Computed values

Task: estimate the GGA-PBEsol result for Cs1 O2 Y1 in P6_3/mmc (under an applied pressure of 10 GPa).
Answer: shear modulus (Hill average) 57.71 GPa, Young's modulus (Hill average) 151.2 GPa, elastic constant C11 243.9 GPa, elastic constant C12 94.60 GPa and elastic constant C13 76.75 GPa

Q: What does GGA-PBEsol give for Cu2 Mg1 Te4 Ti1 in Pmm2?
A: The energy relative to the I-42m order is 29.52 meV/atom.

Q: What does optB88-vdW give for Al1 Ga5 P4 Sb2 in P3m1?
A: The computed band gap is 0.00 eV.

When TiPt (Pmma) is measured, a = 4.592, b = 2.761, c = 4.838 Å (powder, on the paper's own axes).
Task: estimate the r²SCAN result for B19 TiPt ((100) in-plane biaxial strain of -2%).
Answer: lattice constant a 4.685 Å, lattice constant b 2.708 Å, lattice constant c 4.759 Å, density 13.36 g/cm³, mean distance to the nearest neighbour 2.707 Å and shortest distance from Pt to its first shell of neighbours 2.707 Å

Task: estimate the r²SCAN result for Ge1 Si1 Y2 in Amm2.
Answer: transverse speed of sound in a polycrystal 3.514 km/s and elastic Debye temperature 411.6 K

Q: What does HISS give for Ru6Cd5P in Immm?
A: The density of states within about 0.4 eV of the Fermi level is 0.335 states/eV per atom, the spin polarisation near the Fermi level is -45.30 % and the largest spin moment on one atom is 1.968 μB.

Task: estimate the GGA-PBEsol result for Fe3 In1 Pt4 in Pmmm (same cell size and shape as Fe3Pt4Al).
Answer: computed band gap 0.00 eV

Q: What does SevenNet-l3i5 (machine-learned potential) give for Nb1 Pt10 Ti1 in C2/m?
A: The bulk modulus is 231 GPa.

Task: estimate the mBEEF result for Co1 Hf1 Si1 in Pnma (sheared by +5.4% between the [001] and [100] axes).
Answer: density of states within about 0.4 eV of the Fermi level 0.650 states/eV per atom

Task: estimate the HSE result for C1 K1 N5 O2 in Cc ((001) in-plane biaxial strain of -1%).
Answer: computed smallest direct gap 4.354 eV, energy relative to the unstrained cell 0.443 meV/atom and mean in-plane stress, positive in tension -0.214 GPa

Experiment gives B4 C1 Cl6 O1 (R3m) at ambient pressure a volume of 22.69 Å³/atom (292 K, diffraction).
Task: estimate the MACE-MPA-0+D3(BJ) (machine-learned potential) result for B4 C1 Cl6 O1 in R3m (under an applied pressure of 1 GPa).
Answer: volume 20.4 Å³ per atom

Task: estimate the MACE-MPA-0 (machine-learned potential) result for Al4 Cu2 Ni1 Pt1 in Fmm2.
Answer: shear modulus (Hill average) 37.67 GPa, Young's modulus (Hill average) 104.3 GPa, highest zone-centre vibration of the computed cell 337.9 cm⁻¹, energy relative to the P4/mmm order -7.177 meV/atom, Poisson's ratio (Hill average) 0.385 and longitudinal speed of sound in a polycrystal 5.109 km/s

Task: estimate the HSE06+D3 result for C6H8N10O10 in P-1.
Answer: computed smallest direct gap 3.595 eV

Task: estimate the HSE06+D3 result for Hf3Br2Cl4 in P3m1 (-2.25% biaxial strain in the (0001) plane).
Answer: volume 21.6 Å³ per atom

Task: estimate the HSE12s result for Sr3 Tl1 in P4/mmm (same cell size and shape as Sr3Al).
Answer: elastic constant C44 15.66 GPa, Poisson's ratio (Hill average) 0.263, longitudinal speed of sound in a polycrystal 2.829 km/s, transverse speed of sound in a polycrystal 1.604 km/s and elastic Debye temperature 151.1 K

Q: What does mBJ give for Cr1 O6 Rb1 Te1 in P312 (under an applied pressure of 15 GPa)?
A: The largest spin moment on one atom is 0.926 μB.